DFT results

RuIn₃ (No. 136)
functional: DFT-HSE06
computed band gap: 0.57 eV

FeCuAl (No. 129), up-up-down-down magnetic structure
functional: SCAN+rVV10
net moment: 0.00 μB/atom

AgRu (No. 123), cell parameters taken from AgCu
functional: WC
density of states within about 0.2 eV of the Fermi level: 1.438 states/eV per atom
mean Fermi velocity: 3.424 10⁵ m/s

CsReCl₆ (No. 166), at a pressure of 2 GPa
functional: PBEsol+SOC
net moment: 0.23 μB/atom

Sc₃InN₄ (No. 221), -1% equibiaxial strain in (001)
functional: DFT-PBEsol
remark: without LO-TO splitting
top optical phonon: 553 cm-1

C8H22N2O20 (P-1), at 3 GPa
functional: r2SCAN+D3(BJ)
remark: doubtful
hole mass (harmonic mean over directions): 2.528 m_e

Ca₃Ga₂O₆ (No. 139)
functional: vdW-DF3-opt1
remark: without LO-TO splitting
top optical phonon: 691 cm-1

VSn (No. 139)
functional: PBEsol+DMFT
largest lasting moment of a d shell in the paramagnet: 0.321 μB
largest instantaneous moment of a d shell: 1.926 μB
mass enhancement of the quasiparticles: 1.324

Rh₄Ni₃PtGe₄ (No. 215), at a pressure of 3 GPa
functional: DFT-r2SCAN
volume: 14.5 Å³/atom

Ta6W5Co (Immm)
functional: r2SCAN+rVV10
computed band gap: 0.00 eV

Ba₂MnO₄ (No. 139)
functional: DFT-HSE06
largest spin moment on one atom: 2.942 μB

Ba₂OsN₂ (No. 139)
functional: DFT-PBEsol
volume: 22.0 Å³/atom

Ti₅Mg₂ (No. 12), +2.25% strain applied along the [010] axis
functional: rSCAN
density of states within about 0.2 eV of the Fermi level: 1.256 states/eV per atom

Ag₅PO₄Se (No. 129)
functional: DFT-HSE06
computed smallest direct gap: 1.740 eV

Zr₃Ru₂Pt (No. 123)
functional: PBEsol+DMFT
largest lasting moment of a d shell in the paramagnet: 0.047 μB
largest instantaneous moment of a d shell: 1.485 μB
mass enhancement of the quasiparticles: 1.041

Hg₂SnS₂Te (No. 156)
functional: DFT-r2SCAN
remark: doubtful
energy of formation: -0.14 eV/atom

Na₃Mn₂BiO₆ (No. 5)
functional: SevenNet-0 (machine-learned potential)
bulk modulus: 76 GPa

UCu₂Si₂ (No. 129)
functional: DFT-PBEsol
net moment: 0.44 μB/atom
lab value: UCu2Si2 (I4/mmm): net moment 0.35 μB/atom (at 2 K, by magnetisation measurements, on a single crystal)

MnCu₂NiTe₄ (No. 111)
functional: DFT-PBEsol
volume: 23.0 Å³/atom

TaVGe (Imma), -0.8% uniaxial strain along [100]
functional: DFT-r2SCAN
lattice constant a: 4.903 Å
lattice constant b: 5.180 Å
lattice constant c: 7.056 Å
density: 11.29 g/cm³
mean distance to the nearest neighbour: 2.623 Å
shortest distance from Ge to its first shell of neighbours: 2.508 Å

TiP (I41md)
functional: WC
net moment: 0.21 μB/atom

LiCa2AgCl6 (R3)
functional: r2SCANh
computed smallest direct gap: 5.117 eV

Hf₄Mo (No. 12)
functional: DFT-r2SCAN
energy of formation: 0.04 eV/atom

TiS (titanium(II) sulfide) (No. 187), +0.8% equibiaxial strain in (112̄0)
functional: DFT-HSE06
computed band gap: 0.00 eV

CaLu₂O₄ (No. 227)
functional: DFT (LDA)
volume: 14.4 Å³/atom
lab value: CaLu2O4 (Pnma): volume 13.29 Å³/atom (diffraction)

LiLuNiSi (No. 216), cell parameters taken from LiScNiSi
functional: DFT (LDA)
computed smallest direct gap: 1.240 eV

Y₆Ru₄ZnCd (No. 123)
functional: DFT-r2SCAN
density of states within about 0.4 eV of the Fermi level: 0.601 states/eV per atom

PbGeTeO6 (P312)
functional: DFT-r2SCAN
energy of formation: -1.50 eV/atom

RuBi₂ (No. 225)
functional: PET-OMat-S (machine-learned potential)
remark: without LO-TO splitting
top optical phonon: 132 cm-1

Cd₃PtAu₂ (No. 123)
functional: PET-OMAD-S (machine-learned potential)
energy of formation: -0.22 eV/atom

BeCo₂Si (No. 123)
functional: DFT-HSE06
density of states within about 0.2 eV of the Fermi level: 0.221 states/eV per atom
mean Fermi velocity: 2.881 10⁵ m/s
shear modulus (Hill average): 155.1 GPa
Young's modulus (Hill average): 385.0 GPa
elastic constant C11: 429.1 GPa
elastic constant C12: 182.3 GPa

reidite (zirconium orthosilicate) (No. 88)
functional: MGGAC
remark: doubtful
mean electron mass: 3.78 m_e